DFT results

elpasolite-type Cs₂KCuF₆ was studied in PBE, where its volume equals 19 Å³/atom.

VWF₆ (R3̄) was studied in r2SCAN, where its volume equals 13 Å³/atom.

Within r2SCAN, ThCr2Si2-type SrCo2Si2 (I4/mmm) is found to have a volume of 17 Å³/atom.

NiRhSe₂ (P3̄m1) was studied in r2SCAN, where its volume equals 16 Å³/atom.

CdZn₃S₄ (Pmn2₁) was studied in r2SCAN, where its volume equals 21 Å³/atom.

Within PBE, NaLiBe₂F₆ (C2/c) is found to have a volume of 11 Å³/atom.

Within PBE, ErSCl (Pmmn) is found to have a volume of 30 Å³/atom.

K₂BaMgBi₂ (Pmc2₁) was studied in r2SCAN+rVV10, where its volume equals 37 Å³/atom.

Within r2SCAN, BaGa₂Sb₂O₇ (R32) is found to have a volume of 18 Å³/atom.

Within r2SCAN+U, Rb₂LiVF₆ (Fm3̄m) is found to have a volume of 14 Å³/atom.

TlTmSe₂ (R3̄m) was studied in r2SCAN+rVV10, where its volume equals 28 Å³/atom.

LiBF4 (Cmcm) was studied in PBE0, where its volume equals 11 Å³/atom. In experiments on LiBF4 (P3121), the volume is 12.67 Å³/atom (200 K, diffraction).